Calculated properties

* cubic PbTiO3 in Pm-3m: r2SCAN E_f -2.56 eV/atom; vs lab value: PbTiO3 (P4mm): formation enthalpy -1194 kJ/mol (298 K, Kubaschewski's thermochemical tables)
* trigonal GaY2N3 in P3m1: PET-OMAD-S (machine-learned potential) E_f -1.16 eV/atom